First-principles data

1. In₂SSe₂ [Imm2]: PET-OMAD-S (machine-learned potential) bulk modulus K 23 GPa
2. strontium arsenide [P-3m1]: DFT (PBEsol) bulk modulus K 36 GPa
3. TaY₃N₄ [Cmmm]: DFT (PBEsol) bulk modulus K 213 GPa
4. Cu₂Zn₃V [P4/mmm]: DFT (PBEsol) bulk modulus K 146 GPa
5. Hg₆BeSe₅Te₂ [R3m]: SevenNet-l3i5 (machine-learned potential) bulk modulus K 42 GPa
6. Pt₂Si₂S₅O [Cm]: rVV10 bulk modulus K 32 GPa
7. Sc5InGaN7 [R3m]: PET-OMat-S+D3(BJ) (machine-learned potential) bulk modulus K 201 GPa
8. SnNiSc [P6₃mc]: PET-OMat-S (machine-learned potential) bulk modulus K 94 GPa
9. AgNaC₂ [P4/mmm]: DFT (PBEsol) bulk modulus K 42 GPa
10. strontium carbonate [R3m]: DFT (PBEsol) bulk modulus K 56 GPa [measured: SrCO3 (Pnma): bulk modulus = 64 GPa (Brillouin scattering)]
11. ordered AlSe₀.₂₅S₀.₇₅ [Cm]: MACE-MPA-0+D3(BJ) (machine-learned potential) bulk modulus K 42 GPa
12. VTaNb₂C₂ [Cm]: PET-OMat-S (machine-learned potential) bulk modulus K 215 GPa
13. RhAgSrH₆ [F-43m]: PET-OMAD-S (machine-learned potential) bulk modulus K 55 GPa
14. Nb₃HfC₄ [Cmmm]: HISS bulk modulus K 326 GPa
15. ZrSrSe₂ [P6₃/mmc]: SevenNet-l3i5 (machine-learned potential) bulk modulus K 63 GPa
16. RhHf₂ [I4/mcm]: MACE-MPA-0 (machine-learned potential) bulk modulus K 133 GPa